Computed values

In experiments on ZrO2 (P21/c), the volume is 11.88 Å³/atom (diffraction). According to PET-MAD-S 1.6+D3(BJ) (machine-learned potential), monoclinic ZrO2 [P21/c] has a cell volume per atom of 11.7 A^3/atom.

At the PET-OMat-S (machine-learned potential) level, PdNiZn2 [Pmmm, #47] shows a cell volume per atom of 13.3 A^3/atom.